rhombohedral BiSmTe₃ [R3m] by HSE06+D3 => volume 32.7 Å³/atom
tetragonal Ba₆Al₂O₁₀(301) surface [I4/m] by DFT-r2SCAN => surface energy 0.62 J/m2
Aurivillius-phase Ta₂Bi₂BaO₉(105) surface [I4/mmm] by DFT-r2SCAN => ionization energy 6.55 eV
Zr5C4 [R-3m] by DFT-r2SCAN => volume 14.6 Å³/atom
AgCuHgSnTe4 [I-4], (101) surface by the study of adsorption in HSE06 (starting from r²SCAN+rVV10's structures) => adsorption energy of O by HSE06 1.71 eV
ZrFeCo [Imma], no spin by DFT-r2SCAN => formation energy 0.04 eV/atom
orthorhombic Zr₆CdN₄ [Cmcm] by DFT-r2SCAN => formation energy -1.42 eV/atom
MgZn3Se4 [I-42m] by DFT-HSE06 => theoretical least direct gap 2.62 eV, theoretical band gap with spin-orbit coupling 2.48 eV, density 4.65 g/cm³, energy above competing phases 10 meV/atom
monoclinic CuGdS₂ [P2₁/c] by DFT-r2SCAN => volume 18.9 Å³/atom; vs experiment: volume = 18.79 Å³/atom (diffraction)
hexagonal Co₅FeGe₃ [P6₃/mcm] by DFT-r2SCAN => theoretical band gap 0.00 eV
orthorhombic SnSc₅ [Cmmm] by DFT-r2SCAN => shear modulus 40 GPa, Young's modulus 99 GPa
tetragonal InZn₂AgTe₄ [I4̄2m] by DFT-HSE06 => theoretical least direct gap 1.52 eV
monoclinic HgAg₂SiTe₂Se₂ [C2] by G₀W₀@r²SCAN (with r²SCAN's spin-orbit coupling added) => theoretical least direct gap by G0W0 with spin-orbit coupling 0.96 eV, theoretical excess of the least direct gap over the band gap by G0W0 with spin-orbit coupling 0.00 eV
monoclinic V₂₄Bi₇AsO₇₂ [C2] by DFT-r2SCAN => volume 15.3 Å³/atom
tetragonal Ni₄YbP₂ [P4₂/mnm] by DFT-r2SCAN => formation energy -0.82 eV/atom
triclinic WNa₄O₅ [P1̄] by DFT-HSE06 => theoretical band gap 5.04 eV
monoclinic ReCo₂Te₄ [C2/m] by r²SCAN+rVV10 => net magnetic moment 0.00 μB/atom
GaAs, vanadium substituting for Ga by r²SCAN, against HSE06's band edges => defect's acceptor level, above the valence-band top 1.27 eV, defect's deepest level, from the nearer band edge 0.08 eV
orthorhombic Hf₃BN₂ [Immm], Clᵢ defect by DFT-r2SCAN => change of the cell's net moment with one Cl atom added 0.00 μB
orthorhombic ZrLu₂CaN₄ [Fmm2] by DFT-r2SCAN => bulk modulus 157 GPa
Mg3Pt [P63cm], (10-10) surface by DFT-r2SCAN => work function 3.90 eV
monoclinic Bi₂BaO₄ [C2/m] by a symmetry test for polarity (on r²SCAN's structure) => ideal switching field 0 MV/cm
Th2Al [I4/mcm], (211) surface by r²SCAN+rVV10 => work function 3.58 eV
monoclinic CrLi₄O₅(201̄) surface [C2/c] by r²SCAN+rVV10 (remark: about 1.1 eV less on a face of like energy) => semilocal electron affinity 5.03 eV, semilocal ionisation energy 6.49 eV
monoclinic Au₄Ba₃Sb₄(801̄) surface [C2/m] by r²SCAN+rVV10 => work function 3.64 eV
Li24FeNb7O28 [P1] by DFT-r2SCAN (remark: the magnetic order is undecided) => net magnetic moment 0.00 μB/atom
orthorhombic Al₇Zn₅(110) surface [Pmm2] by DFT-r2SCAN => surface energy 0.89 J/m2
SrAg2Se2 [P-3m1] by r²SCAN+rVV10 => bulk modulus 56 GPa
Ag16Al15BTe8Se24 [P1], (110) surface by DFT-r2SCAN => surface energy 0.40 J/m2
hexagonal Ga₂AuCuO₄ [P6̄m2] by DFT-HSE06 => theoretical least direct gap 2.90 eV
trigonal Ni₂₀Si₁₂N [P3̄1m], ISPIN = 1 by DFT-r2SCAN => volume 10.9 Å³/atom
tetragonal ZrHf₂Ge₂(210) surface [P4/mbm] by DFT-r2SCAN => surface energy 2.08 J/m2